First-principles data

optB88-vdW gives MoAl5 [P-62m] a density of states N(E) averaged over approximately E$_{F}$ ± 0.2 eV of 0.581 states/eV per atom.
rVV10 predicts that orthorhombic germanium(II) selenide (-0.5% [010] uniaxial strain) has a mean atomic volume of 25 Å^3/atom. In the lab, unstrained GeSe (Pnma) shows a volume of 22.57 Å³/atom (diffraction).
BEEF-vdW gives rhombohedral ScAuTe$_{2}$ [R$\bar{3}$m] a formation energy from the elements of -0.7 eV atom⁻¹.
LDA predicts that rhombohedral GaAl$_{3}$SbAs$_{3}$ [R3m] (-3.6% [1$\bar{1}$00] uniaxial strain) (remark: without LO-TO splitting) has a highest Γ-point phonon frequency of 375 cm-1.
HSE06 predicts that trigonal In$_{3}$AlAs$_{2}$Bi$_{2}$ [P3m1] has a second-order elastic constant C$_{44}$ of 18.06 GPa, a VRH Poisson's ratio of 0.299, a longitudinal sound velocity v$_{l}$ (polycrystalline) of 3.495 km s⁻¹, a transverse wave speed c$_{T}$ in a polycrystalline solid of 1.871 km s⁻¹ and a θ$_{D}$ from elastic constants of 196.7 K.
revPBE0 gives tetragonal BaO2 [I4/mmm] (+1.5% uniaxial strain along [001]) a calculated band gap of 4.7 eV.
GAM gives hexagonal Zr$_{2}$Ga [P6$_{3}$/mmc] (remark: without LO-TO splitting) a highest Γ-point phonon frequency of 234 cm-1.
r2SCAN predicts that tetragonal germanium(IV) oxide (GeO$_{2}$) [I$\bar{4}$m2] (remark: doubtful: two programs disagree under PBEsol) has an average nearest-neighbor distance ⟨d$_{NN}$⟩ of 1.742 angstrom and an average of the 4 shortest interatomic distances from the Ge site of 1.744 angstrom.
r2SCAN+D3(BJ)-ATM predicts that tetragonal Rb$_{2}$CdF$_{4}$ [I4/mmm] (+1.6% (001) biaxial strain) has a mean atomic volume of 20 Å^3/atom.
GFN1-xTB (tight binding) predicts that trigonal Ti$_{6}$O [P$\bar{3}$1m] (+3.6% uniaxial deformation along [0001], cell otherwise fixed) (remark: without LO-TO splitting) has a highest Γ-point phonon frequency of 295 cm-1.
SevenNet-l3i5 (machine-learned potential) predicts that hexagonal LuHfN [P$\bar{6}$m2] has a formation energy from the elements of -1.1 eV atom⁻¹.
PET-OMAD-S+D3(BJ) (machine-learned potential) gives hexagonal YHBrI [P6$_{3}$mc] (+1% [0001] uniaxial strain) a lowest zone-centre optic mode frequency (negative when imaginary) of 21.44 cm-1.
MACE-MPA-0 (machine-learned potential) predicts that rhombohedral Ga$_{4}$Al$_{3}$PAs$_{6}$ [R3m] has a second-order elastic constant C$_{44}$ of 31.19 GPa, a VRH Poisson's ratio of 0.293, a Vickers hardness (empirical model) of 5.469 GPa, a longitudinal sound velocity v$_{l}$ (polycrystalline) of 5.357 km s⁻¹, a transverse wave speed c$_{T}$ in a polycrystalline solid of 2.898 km s⁻¹ and a θ$_{D}$ from elastic constants of 338.0 K.
r2SCAN predicts that monoclinic Hg$_{4}$S$_{2}$SeTe [Cm] (keeping the Pb$_{4}$S$_{2}$SeTe lattice) has a lowest zone-centre optic mode frequency (negative when imaginary) of -120.2 cm-1.
PBEsol predicts that tetragonal Ir$_{2}$CuZn [P4mm] (-0.75% [100] uniaxial strain) has a mean atomic volume of 13 Å^3/atom.
r2SCAN gives orthorhombic MgAl [Cmmm] (keeping the MgZn lattice) an average nearest-neighbor distance ⟨d$_{NN}$⟩ of 2.776 angstrom and an average of the 11 shortest interatomic distances from the Al site of 2.882 angstrom.
PET-OMat-S (machine-learned potential) predicts that trigonal InSiCN [P3m1] has a mean atomic volume of 13 Å^3/atom.
HISS predicts that rhombohedral Cd$_{4}$ZnSTe$_{4}$ [R3m] has a calculated band gap of 1.5 eV.
r2SCAN predicts that K2MgTe2 [Ibam] (on the lattice of K2CdTe2) has a static relative permittivity of 8.
HSE06 gives rhombohedral In$_{2}$Al$_{5}$As$_{4}$Bi$_{3}$ [R3m] a mean atomic volume of 28 Å^3/atom.
r2SCAN gives rhombohedral Pb$_{2}$Sn$_{2}$S$_{3}$Se [R$\bar{3}$m] (-1.5% [0001] uniaxial strain) a lowest zone-centre optic mode frequency (negative when imaginary) of -51.42 cm-1.
r2SCAN predicts that rhombohedral Pb$_{2}$SnNbO$_{6}$ [R3m] has a D$_{calc}$ of 8.499 g/cc, an average nearest-neighbor distance ⟨d$_{NN}$⟩ of 2.084 angstrom, a lattice parameter a of 5.870 angstrom, a cell parameter along the c axis of 14.18 angstrom and an average of the 6 shortest interatomic distances from the Sn site of 2.135 angstrom.
PBEsol gives rhombohedral Li$_{3}$AuSe$_{2}$ [R$\bar{3}$c] an electron effective mass of 0.30 m₀.
PBEsol predicts that trigonal In$_{6}$N$_{3}$PAs$_{2}$ [P31m] has a formation energy from the elements of 0.1 eV atom⁻¹.
HSE06 predicts that cubic Zn$_{4}$OTe$_{3}$ [P$\bar{4}$3m] (remark: doubtful: it includes the strain energy of another functional's geometry) has a formation energy from the elements of -0.6 eV atom⁻¹.
AM05 gives BaNb2O6 [C2/m] (remark: doubtful) a hole effective mass (harmonic mean over directions) of 1.357 m₀.
PET-OMat-S (machine-learned potential) gives orthorhombic Cd$_{6}$PtAg [Amm2] a mean atomic volume of 21 Å^3/atom.
r2SCAN gives CoVO3 [R-3] a density of states N(E) averaged over approximately E$_{F}$ ± 0.2 eV of 0.498 states/eV per atom, a spin polarization near E$_{F}$ of 98.53 % and a max. atomic spin moment m$_{s}$ of 2.517 Bohr magnetons.
r2SCAN gives orthorhombic LaPdPt$_{4}$ [Cmmm] (remark: without LO-TO splitting) a highest Γ-point phonon frequency of 241 cm-1.
PBEsol gives orthorhombic Ba$_{2}$CaF$_{6}$ [Immm] a calculated band gap of 6.7 eV.
r2SCAN predicts that KNa2TlBrCl3 [Pm] (+1.5% biaxial strain in the (001) plane) (remark: without LO-TO splitting) has a highest Γ-point phonon frequency of 169 cm-1.
SevenNet-0+D3(BJ) (machine-learned potential) gives cubic H$_{4}$PF [P$\bar{4}$3m] a mean atomic volume of 10 Å^3/atom.